| Crystal | Symmetry | System | Theory | Remark | Result | measured |
|---|---|---|---|---|---|---|
| Fe5Pt3Ni2 | P4/mmm | -4.5% biaxial strain in the (100) plane | PBEsol | - | length of lattice vector c 17.14 Å; volumetric mass density 13.78 g/cm^3; average nearest-neighbor distance ⟨d<sub>NN</sub>⟩ 2.465 Å; min. Ni–1NN distance 2.410 Å; distance from Ni to its farthest first-shell neighbor 2.746 Å; (100) out-of-plane strain 4.377 % | - |
| tetragonal BaSr<sub>2</sub>Ru<sub>3</sub>O<sub>9</sub> | P4/mmm, tetragonal | (100) biaxial strain, ε = +0.5% | PBEsol | - | length of lattice vector c 11.89 Å; volumetric mass density 6.856 g/cm^3; average nearest-neighbor distance ⟨d<sub>NN</sub>⟩ 2.125 Å; min. Sr–1NN distance 2.739 Å; distance from Sr to its farthest first-shell neighbor 2.783 Å; (100) out-of-plane strain -0.317 % | - |
| tetragonal HfZr<sub>7</sub>N<sub>8</sub> | I4/mmm, tetragonal | uniaxially strained by +2% along [100] | PBE | - | length of lattice vector c 18.30 Å; volumetric mass density 7.880 g/cm^3; average nearest-neighbor distance ⟨d<sub>NN</sub>⟩ 2.279 Å; min. Zr–1NN distance 2.281 Å; distance from Zr to its farthest first-shell neighbor 2.339 Å; mean lateral strain ε<sub>lat</sub> -0.291 % | - |
| orthorhombic Sr<sub>2</sub>BiTaO<sub>6</sub> | Amm2, orthorhombic | P = 3 GPa | PBEsol | doubtful | length of lattice vector c 6.218 Å; distance from Bi to its farthest first-shell neighbor 2.315 Å | - |
| tetragonal Ti<sub>3</sub>TaNb<sub>4</sub>Ru<sub>8</sub> | P4mm, tetragonal | (100) biaxial strain, ε = -0.5% | r2SCAN | - | length of lattice vector c 25.99 Å; volumetric mass density 10.28 g/cm^3; average nearest-neighbor distance ⟨d<sub>NN</sub>⟩ 2.671 Å; min. Nb–1NN distance 2.725 Å; distance from Nb to its farthest first-shell neighbor 3.387 Å; (100) out-of-plane strain 0.394 % | - |
| A-type Y<sub>2</sub>O<sub>3</sub> | P-3m1, trigonal | (10-10) biaxial strain, ε = +2% | PBEsol | - | length of lattice vector c 5.899 Å; volumetric mass density 5.564 g/cm^3; average nearest-neighbor distance ⟨d<sub>NN</sub>⟩ 2.241 Å; min. O–1NN distance 2.187 Å; distance from O to its farthest first-shell neighbor 2.618 Å; (10-10) out-of-plane strain -2.205 % | unstrained Y2O3 (cubic, Ia-3): density = 5.03 g/cm³ (theoretical density) |
| SrZn2Ge2 | I4/mmm | +2% uniaxial strain along [100] | r2SCAN | - | length of lattice vector c 10.46 Å; volumetric mass density 5.901 g/cm^3; average nearest-neighbor distance ⟨d<sub>NN</sub>⟩ 2.716 Å; min. Zn–1NN distance 2.572 Å; distance from Zn to its farthest first-shell neighbor 2.610 Å; mean lateral strain ε<sub>lat</sub> -0.498 % | unstrained SrZn2Ge2 (I4/mmm): a = 4.37, c = 10.61 Å |
| trigonal HfTaV<sub>4</sub>N<sub>6</sub> | P3m1, trigonal | (10-10) biaxial strain, ε = -1.6% | r2SCAN | - | length of lattice vector c 14.39 Å; volumetric mass density 9.448 g/cm^3; average nearest-neighbor distance ⟨d<sub>NN</sub>⟩ 2.066 Å; min. V–1NN distance 1.972 Å; distance from V to its farthest first-shell neighbor 2.332 Å; (10-10) out-of-plane strain 3.434 % | - |